First-principles data

formula  space group  system  theory  result  experiment
HoNi2Si2  #139  -  r²SCAN  energy liberated on incorporation of O2 9.77 eV per molecule; first-step O2 uptake by mass 7.1 %  -
DyAuIn  P-62m  -  GGA-PBE  atomic volume 23.1 Å³/atom  volume = 22.18 Å³/atom (diffraction)
MgBeB  F-43m  -  GGA-PBE  enthalpy of formation 0.42 eV atom⁻¹  -
SrMn2O4  I41/a  -  r²SCAN  atomic volume 12.4 Å³/atom  -
Fe2B2O5  P-1  -  r²SCAN+U  conduction band edge spin splitting 0.00 eV  -
Cr3O8  #14  element: Li  r²SCAN+U  calculated band gap after filling with lithium 1.95 eV  -
TlAuS2  P4/mbm  -  r²SCAN  magnetic moment 0.00 Bohr magnetons per atom  -
K2Cu(CO3)2  #43  -  r²SCAN  maximum local magnetic moment 0.66 μ_B; magnetic polarization J 0.08 T; energy gain of the FM state over the most stable alternative spin configuration 1 meV per magnetic atom  -
Cs2NaBiBr6  Fm-3m  -  r²SCAN+rVV10  volumetric mass density 4.46 g/cm^3; ΔE vs. competing phases 8 meV per atom; cohesive energy per atom 2.97 eV atom⁻¹  -
D022 CrNi3  -  -  r²SCAN  atomic volume 10.9 Å³/atom  -
Li6Zr2O7  #15  -  diffusion Monte Carlo on cohesion (with LDA's fixed nodes)  DMC cohesive energy 5.54 eV atom⁻¹  -
copper(II) oxide (CuO)  #15  -  r²SCAN  atomic volume 9.7 Å³/atom  CuO (Cc): volume = 10.16 Å³/atom (diffraction)
TiMnPd2Sb2  #122  -  GGA-PBE  maximum local magnetic moment 4.10 μ_B; magnetic polarization J 0.00 T; energy gain of the FM state over the most stable alternative spin configuration -23.3 meV per magnetic atom  -
OsBe2B3  #160  -  r²SCAN  magnetic moment 0.00 Bohr magnetons per atom  -
KLiSn2  #15  spin-unpolarized  r²SCAN  volumetric mass density 3.51 g/cm^3; cohesive energy per atom 2.50 eV atom⁻¹  -
La8Mg3Al2Si7  #6  -  r²SCAN+rVV10  calculated band gap 0.00 eV  -